Simulation summary

* ordered Ga1.5Al0.5O3 (space group No. 2): HSE computed minimum direct band gap 4.62 eV, computed fundamental gap including spin–orbit effects 4.59 eV; vs observed: Ga1.5Al0.5O3 (alloy, monoclinic beta, C2/m): band gap = 5.15 eV (film, XPS energy loss onset)
* BeCdSn2As4 (space group No. 121): HSE06+D3 computed minimum direct band gap 0.81 eV, computed fundamental gap including spin–orbit effects 0.64 eV, density ρ 5.73 g/cm^3, energy above the lowest-energy combination of other phases 10 meV per atom